First-principles data

Formula, Space group, Method, Volume per atom [A^3/atom], lab value
Ti2Ni2InP, "R3m, No. 160", DFT-LDA, 14.7, -
TiNbCrN3, "Imm2, No. 44", TPSS, 9.9, -
Li2AgSb, "Fm-3m, No. 225", DFT (PBEsol), 17.0, Li2AgSb (F-43m): volume = 17.83 Å³/atom (diffraction)
cubic SrRuO3, Pm-3m, CHGNet 0.3.0 (machine-learned potential), 12.6, SrRuO3 (Pnma): volume = 12.08 Å³/atom (diffraction)